AlTa2O6 (P42/mnm, tetragonal); HSE06; calculated E_gap: 1.48 eV
GaSiO3 (C2/c, monoclinic); r2SCANh; calculated E_gap: 5.41 eV
AlSiTe3 (P-31m); r2SCAN+rVV10; calculated E_gap: 1.39 eV
MgCrO4 (C2/m, monoclinic); GW (G₀W₀@r2SCAN); calculated E_gap: 5.08 eV
La4Al3O10 (I4/mmm); r2SCAN+rVV10; calculated E_gap: 0.00 eV
K3Cd2SbO6 (C2/m, monoclinic); HSE06; calculated E_gap: 3.32 eV
Hg2SnGeAs4 (I-4, tetragonal); r2SCAN+rVV10; calculated E_gap: 0.00 eV
Co2AlB2 (Cmmm); r2SCAN; calculated E_gap: 0.00 eV
alpha-quartz BeF2 (P3121, trigonal); HSE06; calculated E_gap: 10.91 eV
Dion–Jacobson RbLaTa2O7; HSE06; calculated E_gap: 3.85 eV [observed: optical gap = 3.88 eV (roughly, at an unstated temperature, from a Tauc plot, on a powder)]
TlTa3O9 (P21/m, monoclinic); r2SCAN; calculated E_gap: 2.15 eV
ThRu2P2 (Pnma, orthorhombic); HSE06+D3; calculated E_gap: 0.63 eV
Ho4PtSi3 (Pmm2, orthorhombic); r2SCAN (remark: 4f levels left out); calculated E_gap: 0.00 eV
Si5Se6 (R-3m, rhombohedral), NSP calculation; r2SCAN+D4; calculated E_gap: 0.28 eV
KScGe2O6 (C2/c, monoclinic); HSE06; calculated E_gap: 5.62 eV
Ba2InO3Cl (P4/nmm, tetragonal); HSE06; calculated E_gap: 3.40 eV
AgIn5Te8 (P-42m); HSE06; calculated E_gap: 1.11 eV [observed: band gap = 1.11 eV (optical)]
Nd3Au3Bi4 (I-43d, cubic); DD-r2SCANH (remark: 4f levels left out); calculated E_gap: 0.69 eV
GaGeO3 (P-31m, trigonal); r2SCANh; calculated E_gap: 3.92 eV
TlAgCdTe3 (Cm, monoclinic); HSE06; calculated E_gap: 0.27 eV
Ca2SnGeN4 (I-42m, tetragonal); HSE06; calculated E_gap: 1.69 eV
CdHfN2 (P3m1, trigonal); DD-RSH-CAM with spin-orbit coupling; calculated E_gap: 2.12 eV
CaCu3S3 (R-3, rhombohedral); HSE06; calculated E_gap: 0.00 eV
TaCoSi (Pnma, orthorhombic); r2SCAN+rVV10; calculated E_gap: 0.00 eV
Sr8Bi10O27 (R-3, rhombohedral); r2SCAN (remark: without spin-orbit coupling); calculated E_gap: 0.10 eV
Ni2SbTe (P-6m2, hexagonal); PBEsol; calculated E_gap: 0.00 eV
AgPt2Se4 (P2/m); r2SCAN+rVV10; calculated E_gap: 0.20 eV
Al2BiAs (P-4m2, tetragonal); G0W0 with spin-orbit coupling; calculated E_gap: 0.56 eV
Cs3LaSb2O6 (P-3m1, trigonal); HSE06; calculated E_gap: 4.04 eV
HfTeO5 (C2/c, monoclinic), start: r²SCAN; GW (G₀W₀@r2SCAN); calculated E_gap: 4.57 eV
SrAg2GeS4 (I222, orthorhombic); DD-RSH-CAM with spin-orbit coupling; calculated E_gap: 1.94 eV [observed: SrAg2GeS4 (tetragonal Ag2BaGeS4 type, I-42m): band gap = 1.73 eV (powder, diffuse reflectance)]
Cu2CdSnTe2S2 (C2); HSE06; calculated E_gap: 0.97 eV